Simulation summary

[evGW0@PBEsol] Cs2Hg2Te3 (C2/m): calculated band gap = 1.0 eV
[AM05] orthorhombic CoRh2W (Ama2, no. 40): calculated band gap = 0.0 eV
[HSE] Sc4SnSbTe2 (P2/m), on the lattice of Sc4SnAsTe2: calculated band gap = 0.0 eV
[vdW-DF3-opt1] orthorhombic VOF3 (vanadium oxytrifluoride) (Aem2, no. 39): calculated band gap = 3.1 eV
[HSE] cubic Hg3MnSe4 (P-43m, no. 215), (111) plane strained biaxially by +1%, remaining dimensions unchanged (remark: doubtful): calculated band gap = 0.2 eV
[HSE] rhombohedral CdGaSSb (R3m, no. 160): calculated band gap = 0.9 eV
[GGA-PBEsol] tetragonal Ag2GaMn (P4/mmm, no. 123): calculated band gap = 0.0 eV
[GFN1-xTB (tight binding)] wurtzite germanium carbide, biaxially strained by -2.25% in the (0001) plane: calculated band gap = 3.1 eV
[HSE] rhombohedral MgSe2Zn (R3m, no. 160), biaxially strained by +1.6% in the (10-10) plane: calculated band gap = 2.5 eV
[MN12-SX] Hf2Ni3CuAl2 (P3m1), at 9 GPa: calculated band gap = 0.0 eV
[rev-vdW-DF2] trigonal ReCl6 (rhenium hexachloride) (P-31m, no. 162): calculated band gap = 0.0 eV
[HSE06@PBE] orthorhombic Hf2KLaO6 (Amm2, no. 38): calculated band gap = 5.5 eV
[HSE12s] hcp ruthenium: calculated band gap = 0.0 eV; vs measured: band gap = 0 eV (a metal, no gap)
[HSE] PdSBr (C2/m), +3% biaxial strain in the (001) plane: calculated band gap = 1.4 eV
[GGA-PBEsol] trigonal Ba3Nb2O9Ti (P-3m1, no. 164), at 10 GPa: calculated band gap = 0.0 eV
[MVS] Mg5HgSTe5 (Pmm2): calculated band gap = 2.7 eV